Simulation summary

- lanthanum copper oxide (LaCuO3) (R-3c, no. 167): GGA-PBEsol volume 11 Å^3/atom; vs observed: volume = 11.54 Å³/atom (diffraction)
- lanthanum bismuth selenide (La3BiSe6) (Cmc21, no. 36): r2SCAN meta-GGA volume 31 Å^3/atom
- potassium magnesium arsenide (KMgAs) (P4/nmm, no. 129): HSE06 hybrid DFT volume 27 Å^3/atom
- Ge3O20Ti7 (Cmmm, no. 65): r2SCAN meta-GGA volume 10 Å^3/atom